Within r²SCAN shifted to the HSE06 gap + spin-orbit coupling, monoclinic Ba2 Pb1 S6 U1 (space group C2/m, monoclinic) is found to have a principal refractive index at 589 nm (17° from a) of 3.35, a n (λ = 589 nm, E at 52° to c) of 3.41 and a refractive index at 589 nm for light polarized along b of 3.46.
monoclinic Cs1 Cu1 F6 Rb1 (space group C2, monoclinic) was studied in r²SCAN shifted to the HSE06 gap, where its refractive index at 589 nm for light polarized almost perpendicular to the bc plane equals 1.54, its refractive index at 589 nm for light polarized along b equals 1.67 and its n (λ = 589 nm, E at 6° to c) equals 1.82.
monoclinic Bi2 O7 Y2 (space group Cm, monoclinic) was studied in r²SCAN shifted to the HSE06 gap, where its refractive index at 589 nm for light polarized along b equals 2.23, its refractive index at 589 nm for light polarized almost perpendicular to the bc plane equals 2.34 and its n (λ = 589 nm, E at 6° to c) equals 2.37.
rhombohedral Na4 Pm1 Tb3 Te8 (space group R-3m, rhombohedral) was studied in r²SCAN+rVV10 shifted to the HSE06 gap, where its ordinary index no at 589 nm (E ⊥ c) equals 3.12 and its refractive index along the c axis at 589 nm equals 2.78.
FeCrO2Cl2 (space group Pmm2) was studied in r²SCAN+U+rVV10 shifted to the HSE06 gap, where its refractive index na at 589 nm equals 2.23, its refractive index at 589 nm for light polarized along b equals 2.14 and its refractive index along the c axis at 589 nm equals 2.12.
Within r²SCAN shifted to the HSE06 gap, rhombohedral Gd1 O3 Sc1 (space group R-3c, rhombohedral) is found to have an ordinary index no at 589 nm (E ⊥ c) of 2.13 and a refractive index along the c axis at 589 nm of 2.03. Experimentally, Gd1 O3 Sc1 (Pnma) has a refractive index of 2.17 (film, ellipsometry at 400 nm).
Within r²SCAN+rVV10 shifted to the HSE06 gap, monoclinic C6H6AgN3O4 (space group P2_1/c, monoclinic) is found to have a refractive index at 589 nm for light polarized along b of 1.63, a n (λ = 589 nm, E at 14° to c) of 1.73 and a principal refractive index at 589 nm (18° from a) of 1.81.
Li3FeRhO5 (space group P-1) was studied in r²SCAN+U shifted to the HSE06 gap, where its RI at 589 nm (vibration direction 39° from b) equals 1.67, its principal refractive index at 589 nm (39° from a) equals 2.24 and its n (λ = 589 nm, E at 44° to c) equals 2.44.
Within r²SCAN+rVV10 shifted to the HSE06 gap, triclinic C14H16Cl2PtS2 (space group P-1, triclinic) is found to have a principal refractive index at 589 nm (34° from a) of 1.78, a RI at 589 nm (vibration direction 35° from b) of 1.91 and a n (λ = 589 nm, E at 55° to c) of 2.01.
Within r²SCAN+U shifted to the HSE06 gap, monoclinic Ce1 Cl8 Na2 Sc1 (space group P2/m, monoclinic) is found to have a principal refractive index at 589 nm (37° from a) of 1.63, a refractive index at 589 nm for light polarized along b of 1.68 and a n (λ = 589 nm, E at 40° to c) of 1.71.
monoclinic Hf1 O7 Si2 Sn1 (space group C2, monoclinic) was studied in r²SCAN shifted to the HSE06 gap, where its n (λ = 589 nm, E at 22° to c) equals 1.94, its refractive index at 589 nm for light polarized along b equals 1.98 and its principal refractive index at 589 nm (11° from a) equals 2.02.
Within r²SCAN shifted to the HSE06 gap, trigonal Ba1 Ca1 F6 Mg1 (space group P-31c, trigonal) is found to have an ordinary index no at 589 nm (E ⊥ c) of 1.42 and a refractive index along the c axis at 589 nm of 1.41.
monoclinic Ca3 Fe2 O8 Ti1 (space group P2_1, monoclinic) was studied in r²SCAN+U shifted to the HSE06 gap, where its principal refractive index at 589 nm (11° from a) equals 2.15, its refractive index at 589 nm for light polarized along b equals 2.15 and its n (λ = 589 nm, E at 11° to c) equals 2.17.
monoclinic Bi1 Pa1 Te4 (space group P2/m, monoclinic) was studied in r²SCAN shifted to the HSE06 gap + spin-orbit coupling, where its refractive index n for 589 nm light polarised almost normal to the a–b plane equals 3.70, its refractive index at 589 nm for light polarized along b equals 4.62 and its principal refractive index at 589 nm (10° from a) equals 5.08.
Within r²SCAN+rVV10 shifted to the HSE06 gap, rhombohedral Ba3 Bi2 S4 Te2 (space group R-3m, rhombohedral) is found to have an ordinary index no at 589 nm (E ⊥ c) of 4.29 and a refractive index along the c axis at 589 nm of 3.39.
monoclinic Cl7 Cs1 Ge2 Rb2 (space group C2/m, monoclinic) was studied in r²SCAN+rVV10 shifted to the HSE06 gap, where its refractive index n for 589 nm light polarised almost normal to the a–b plane equals 2.03, its principal refractive index at 589 nm (5° from a) equals 2.18 and its refractive index at 589 nm for light polarized along b equals 2.22.